Computed values

Calculations on Ca3FeCu2O6 (C2/m) with LDA yield a net magnetization of 0.3 μ_B/atom. Calculations on WFe4 (I4/mmm) with HISS (remark: doubtful: it relaxed to a cell whose proportions differ from the given one's by over 8%) yield a net magnetization of 2.2 μ_B/atom. Calculations on HfNiZn2 (F-43m) (with the lattice vectors of HfPdZn2) with LDA yield a net magnetization of 0.0 μ_B/atom. Calculations on NaRuF6 (P312) with GGA-PBEsol yield a net magnetization of 0.4 μ_B/atom. With HSE, we obtain for Ag2FeBr4 (Cmmm) a net magnetization of 0.6 μ_B/atom. With HSE12, we obtain for MnPd5P (P4/mmm) a net magnetization of 0.7 μ_B/atom. Experimentally, MnPd5P (P4/mmm) has a saturation moment per atom of 0.5714 μB (anti-CeCoIn5-type tetragonal, powder, 2 K, isothermal magnetization). Calculations on alpha-Sr2VO4 (I4/mmm) with optB88-vdW yield a net magnetization of 0.1 μ_B/atom. With r2SCAN+rVV10, we obtain for defect chalcopyrite CoGa2S4 a net magnetization of 0.4 μ_B/atom.